Computed values

* InSiS3 in C2/m: mTASK electron effective mass 1.17 m₀
* BaAs2Te2Se6 in P-1: r²SCAN theoretical Eg (direct) 1.056 eV
* Hf5RhSb2 in I4/mcm, (100) surface, 10.9 Å film: SOGGA work function φ 4.11 eV
* WTi2Si2C5 in R3m, neutral Si_W defect, 40-atom supercell, elemental reference states: HSE06 (remark: doubtful: it includes the strain energy of another functional's geometry) E_f -1.02 eV
* Fe3B7O13Cl in R3c, neutral v_B defect (site 2 of 3), 48-atom host supercell: HSE06 (remark: doubtful) theoretical widest DOS gap near the Fermi level EF 0.757 eV
* Li2O in Pnma, (001) surface, 5.8 Å film: HSE12s theoretical electronic band gap 3.76 eV [lab value: bulk Li2O (Fm-3m): band gap = 8.0 eV]
* ScBr3, Se_Br defect in a sheet, 4.17% Se substitution: r2SCAN+D3(BJ)-ATM cell spin magnetic moment 1 μ_B, maximum spin magnetic moment on a single atom 0.643 μ_B
* Ti2CrCo in Fm-3m, (110)-oriented surface, d_slab = 8.4 Å: PBEsol mean distance to the closest neighbouring atom 2.487 Å, geometric slab thickness excluding atomic radii 6.318 Å, min. internuclear distance 2.415 Å
* NaAg2SbBr6 in R3, neutral Cu_i defect, 30-atom host supercell: r²SCAN largest displacement of a host atom 0.601 Å
* Al7NAs6 in R3: HSE06 theoretical widest DOS gap near the Fermi level EF 2.056 eV, theoretical ε(lowest unoccupied) − ε(highest occupied) 2.056 eV
* Tl3PO4 in P63, Sb substituting for P, 1 in 4: r²SCAN ΔE_sub 5.10 eV
* PbSnO3 in C2/m, (100) surface, 12.5 Å film: r²SCAN valence band maximum below the vacuum level 6.81 eV